cubic K-Al-Ga compound KAl2Ga (F-43m) by SCAN => cell volume per atom 22 Å^3/atom
wurtzite SiGe (P63mc), +0.8% biaxial strain in the (10-10) plane by Tersoff (force field) => cell volume per atom 22 Å^3/atom
monoclinic copper(I) chromite (C2/m), +0.5% biaxial strain in the (001) plane by CHGNet 0.3.0 (machine-learned potential) (remark: doubtful) => cell volume per atom 12 Å^3/atom [observed: unstrained CuCrO2 (R-3m): volume 10.91 Å³/atom (diffraction)]
tetragonal yttrium indium gallium nitride (YIn2GaN4) (I4/mmm) by PET-OMAD-S (machine-learned potential) => cell volume per atom 12 Å^3/atom